C8H8FNO (Cc): theory against experiment

### Volume
| source | value | notes |
|---|---|---|
| r2SCAN+rVV10 | 9.42 Å³/atom | calculated |
| expt. | 9.88 Å³/atom | 120 K, diffraction |
| expt. | 10.22 Å³/atom | 294 K, diffraction |